With B3PW91, we obtain for a Mn-for-Ir substitution in cubic H6 Ir1 Na1 Pb1 [No. 216] (substituted fraction x = 1/4) a computed widest gap near the Fermi level of 1.498 eV, a computed gap between filled and empty levels of 0.000 eV, a net spin moment of the cell of 2 μB and a largest spin moment on one atom of 2.269 μB.
With HSE, we obtain for a neutral O vacancy (4-fold site) in trigonal Ba1 Mn1 O8 S2 [No. 150] (supercell of 36 atoms) a computed widest gap near the Fermi level of 5.529 eV, a computed gap between filled and empty levels of 5.529 eV, a net spin moment of the cell of 15 μB and a largest spin moment on one atom of 4.447 μB.
Experiment gives undoped Zn2SiO4 (willemite, R-3) a band gap of 5.4 eV. Calculations on a Se-for-Si substitution in zinc orthosilicate-V (substituted fraction x = 1/4) with HSE yield a computed widest gap near the Fermi level of 3.960 eV and a computed gap between filled and empty levels of 3.960 eV.
With optB86b-vdW, we obtain for orthorhombic Bi1 Li1 Sr1 [No. 62] a computed widest gap near the Fermi level of 0.619 eV and a computed gap between filled and empty levels of 0.619 eV.
In experiments on undoped O6 Rb1 Sc1 Se2 (P63mc), the optical gap is 4.9 eV (298 K, UV-vis diffuse reflectance). With DD-RSH-CAM, we obtain for a neutral O vacancy (3-fold site) in hexagonal O6 Rb1 Sc1 Se2 [No. 186] (supercell of 40 atoms) a computed widest gap near the Fermi level of 5.190 eV and a computed gap between filled and empty levels of 5.190 eV.
With CAM-B3LYP, we obtain for monoclinic As1 Br2 I1 Zn3 [No. 6] a computed widest gap near the Fermi level of 4.771 eV and a computed gap between filled and empty levels of 4.771 eV.
Experimentally, undoped Sr3Ti2O7 (I4/mmm) has a band gap of 3.44 eV (powder, 295 K, diffuse reflectance). Calculations on a Mo-for-Sr substitution (12-fold site) in Ruddlesden–Popper Sr₃Ti₂O₇ [No. 139] (16.7% Mo substitution) with HSE yield a computed widest gap near the Fermi level of 1.239 eV, a computed gap between filled and empty levels of 1.239 eV and a net spin moment of the cell of 2 μB.
With HSE, we obtain for neutral interstitial S in orthorhombic Ge1 La2 S5 [No. 55] (supercell of 32 atoms) a computed widest gap near the Fermi level of 0.627 eV and a computed gap between filled and empty levels of 0.627 eV.
When Ba2In2O5 (Ima2) is measured, the optical gap is 2.94 eV (at an unstated temperature, by diffuse reflectance spectroscopy, on a polycrystal). With GW (G₀W₀@PBEsol), we obtain for Ga substituting for In in Ba2In2O5 [C2/m] (1 in 8) a computed widest gap near the Fermi level of 3.054 eV and a computed gap between filled and empty levels of 3.054 eV.
When undoped GeO2 (rutile, P42/mnm) is measured, the band gap is 4.68 eV (10 K, optical absorption). Calculations on a Sn-for-Ge substitution in alpha-cristobalite germanium oxide (substituted fraction x = 1/8) with HSE yield a computed widest gap near the Fermi level of 5.064 eV and a computed gap between filled and empty levels of 5.064 eV.
Calculations on a neutral N vacancy in tetragonal At1 N1 Th1 [No. 129] (supercell of 24 atoms) with DSH yield a computed widest gap near the Fermi level of 1.554 eV, a computed gap between filled and empty levels of 0.787 eV, a net spin moment of the cell of 1 μB and a largest spin moment on one atom of 0.097 μB.
Calculations on monoclinic lanthanum orthotantalate with HISS yield a computed widest gap near the Fermi level of 5.838 eV and a computed gap between filled and empty levels of 5.838 eV.
With r2SCAN+D3(BJ), we obtain for a neutral Ga-on-N antisite (next to 1 B) in Ga2BN3 [Imm2] (30-atom cell) a computed widest gap near the Fermi level of 1.155 eV and a computed gap between filled and empty levels of 1.155 eV.
Calculations on neutral H in an interstitial position in orthorhombic Ga2 Mn1 O8 W1 [No. 65] (supercell of 24 atoms) with SOGGA11-X (remark: doubtful: the run may have ended in a false, metastable or unconverged electronic or spin state) yield a computed widest gap near the Fermi level of 4.834 eV, a computed gap between filled and empty levels of 4.834 eV, a net spin moment of the cell of 5 μB and a largest spin moment on one atom of 2.999 μB.
Calculations on a Br-for-O substitution (site 2 of 2) in rhombohedral Al1 O6 Sc3 [No. 148] (substituted fraction x = 1/24) with optB88-vdW yield a computed widest gap near the Fermi level of 3.681 eV and a computed gap between filled and empty levels of 0.293 eV.
With HSE, we obtain for Al substituting for Mg (site 1 of 3) in Mg5Zn3O8 [R-3m] (6.67% Al) a computed widest gap near the Fermi level of 3.275 eV and a computed gap between filled and empty levels of 0.000 eV.
With HSEsol, we obtain for CaScAuTe3 [P21/m] a computed widest gap near the Fermi level of 0.579 eV and a computed gap between filled and empty levels of 0.579 eV.
In experiments on undoped Cu2CdGeS4 (orthorhombic, Pmn21), the band gap is 2.05 eV. Calculations on a Br-for-S substitution (site 2 of 3) in wurtzite-stannite copper cadmium germanium sulfide [No. 31] (substituted fraction x = 1/16) with DD-r2SCANH yield a computed widest gap near the Fermi level of 0.947 eV, a computed gap between filled and empty levels of 0.947 eV, a net spin moment of the cell of 0.999 μB and a largest spin moment on one atom of 0.241 μB.
With r2SCAN50, we obtain for a neutral Mo vacancy (site 3 of 3) in monoclinic Mo3 S2 Se6 W1 [No. 6] (supercell of 24 atoms) (remark: doubtful: the cell, or its vacuum, may be too small for this result) a computed widest gap near the Fermi level of 1.929 eV and a computed gap between filled and empty levels of 1.929 eV.
In the lab, ZnSe (F-43m) shows a band gap of 2.7 eV (p-type). Calculations on zinc(II) selenide with HSE yield a computed widest gap near the Fermi level of 2.338 eV and a computed gap between filled and empty levels of 2.338 eV.
Calculations on cubic Ba1 O24 Sr7 Ti8 [No. 221] with rSCAN yield a computed widest gap near the Fermi level of 2.194 eV and a computed gap between filled and empty levels of 2.194 eV.
With GGA-PBEsol, we obtain for neutral interstitial Rb in orthorhombic Cl3 I1 Pd1 Rb2 [No. 38] (supercell of 28 atoms) a computed widest gap near the Fermi level of 1.555 eV and a computed gap between filled and empty levels of 0.000 eV.
Calculations on a neutral F vacancy in tetragonal F4 Fr5 H1 [No. 87] (supercell of 30 atoms) with HSE yield a computed widest gap near the Fermi level of 2.489 eV, a computed gap between filled and empty levels of 0.667 eV, a net spin moment of the cell of 1 μB and a largest spin moment on one atom of 0.022 μB.
With HSE, we obtain for rhombohedral Cd7 Hg1 S7 Se1 [No. 160] a computed widest gap near the Fermi level of 1.090 eV and a computed gap between filled and empty levels of 1.090 eV.
With TM, we obtain for Br substituting for C (4-fold site) in Al6C3N2 [R-3m] (1 in 9) a computed widest gap near the Fermi level of 0.536 eV and a computed gap between filled and empty levels of 0.000 eV.
In the lab, Ge1 In2 Na2 Se6 (Cc) shows a band gap of 2.47 eV (powder, UV-vis-NIR diffuse reflectance). With r²SCAN, we obtain for monoclinic Ge1 In2 Na2 Se6 [No. 9] a computed widest gap near the Fermi level of 1.762 eV and a computed gap between filled and empty levels of 1.762 eV.
Calculations on a Sn-for-Ge substitution (site 5 of 5) in rhombohedral Ge13 Si1 [No. 146] (substituted fraction x = 1/52) with DD-r2SCANH yield a computed widest gap near the Fermi level of 0.720 eV and a computed gap between filled and empty levels of 0.720 eV.
Calculations on a neutral O vacancy (2-fold site) in monoclinic anhydrous magnesium oxalate [No. 14] (supercell of 28 atoms) with DD-r2SCANH (remark: doubtful) yield a computed widest gap near the Fermi level of 5.264 eV.
Calculations on a neutral In vacancy (site 2 of 5) in monoclinic As3 Ga2 In5 P4 [No. 8] (supercell of 42 atoms) with r²SCAN yield a computed widest gap near the Fermi level of 0.638 eV and a computed gap between filled and empty levels of 0.000 eV.
Calculations on a neutral H interstitial in Cs5Nb2S4Br9 [Immm] (40-atom cell) with r2SCAN+D3(BJ) yield a computed widest gap near the Fermi level of 1.254 eV and a computed gap between filled and empty levels of 0.532 eV.
Calculations on Al2TeSe [P3m1] with DD-PBE0 yield a computed widest gap near the Fermi level of 1.695 eV and a computed gap between filled and empty levels of 1.695 eV.
With r²SCAN, we obtain for an As-for-Se substitution in orthorhombic Cd1 Mg1 S1 Se1 [No. 26] (substituted fraction x = 1/8) (remark: doubtful) a computed widest gap near the Fermi level of 1.283 eV.